Computed values

Q: What does r2SCAN give for ZnCo2O4 [Fd-3m]?
A: The bulk modulus is 230 GPa.

Task: estimate the r2SCAN+D4 result for 1T-ZrS2 [P-3m1].
Answer: volume 23.2 Å³/atom

Q: What does r2SCANh give for Ac₂BaF₆Se [P3̄m1]?
A: The magnetic moment is 0.00 μB/atom.

Q: What does r2SCAN+U give for Ba₂CoMnO₆ [P2/c]?
A: The theoretical band gap is 1.70 eV.

Task: estimate the HSE06 result for H₄Na₂Pt [I4/mmm].
Answer: theoretical least direct gap 3.24 eV

Q: What does r2SCAN give for B₂LuNi₂Rh [Imma]?
A: The bulk modulus is 222 GPa.

Task: estimate the r2SCAN+rVV10 result for NpTiO5 [P2221].
Answer: largest atomic moment 0.99 μB, magnetisation 0.00 T and lead of parallel spins over the best other order -6 meV per magnetic atom

Q: What does PBE give for thallium bismuth sulfide [R3̄m]?
A: The volume is 27.9 Å³/atom.
As measured, it has a volume of 26.59 Å³/atom (295 K, diffraction).

Task: estimate the r2SCAN+U result for CrLa₂O₆V [P2₁/c].
Answer: largest atomic moment 2.37 μB, magnetisation 0.10 T and lead of parallel spins over the best other order -53 meV per magnetic atom

Q: What does r2SCAN+U give for CuF₆NaNi [Pc]?
A: The density is 4.08 g/cm³.

Q: What does the Bethe-Salpeter equation (on r2SCAN's bands, from HSE06's gap) give for magnesium aluminum hydride [C2/m] (gap: HSE06)?
A: The photon energy of the first bright exciton (counted from HSE06's gap) is 4.39 eV.

Q: What does r2SCAN give for sodium silanide [P6₃mc]?
A: The theoretical band gap is 3.12 eV.